Simulation summary

Task: estimate the optB86b-vdW result for ScB5P6 (Amm2).
Answer: average DOS within approximately ±0.4 eV of the Fermi level 0.236 states/eV per atom

Q: What does LDA give for rock-salt zirconium mononitride (Fm-3m)?
A: The B0 is 288 GPa.
When ZrN (Fm-3m) is measured, the bulk modulus is 248 GPa.

Task: estimate the rSCAN result for β-silicon nitride.
Answer: calculated minimum vertical band gap 5.170 eV
When Si3N4 (c (cubic), Fd-3m) is measured, the band gap is 4.8 eV.

Q: What does PBEsol give for CdGeCO (P3m1)?
A: The frequency of the lowest Γ-point optical mode (negative values denote imaginary frequencies) is -148.8 cm-1.

Task: estimate the PBEsol result for Al2NP (R3m) (uniaxial strain ε = +1% along [1-100]) (remark: without LO-TO splitting).
Answer: highest phonon wavenumber at q = 0 (without LO–TO splitting) 640 cm-1

Task: estimate the PBE result for RbKLa2S4 (C2/m).
Answer: average volume per atom 30.3 A^3/atom

Task: estimate the PBE+U result for Na2LiCrO3 (P4_2/mnm).
Answer: heat of formation -1.83 eV per atom

Q: What does MACE-MPA-0 (machine-learned potential) give for ordered Ta1.5Nb1.5Al2 (Amm2)?
A: The B0 is 204 GPa.